| formula | symmetry | functional | calculated minimum direct band gap [eV] | observed |
|---|---|---|---|---|
| NaBiTi2O6 | P4mm, tetragonal | GW (G0W0@PBE) | 4.088 | Bi0.5Na0.5TiO3 (rhombohedral perovskite, R3c): band gap 3.07 eV (powder, UV-vis absorption) |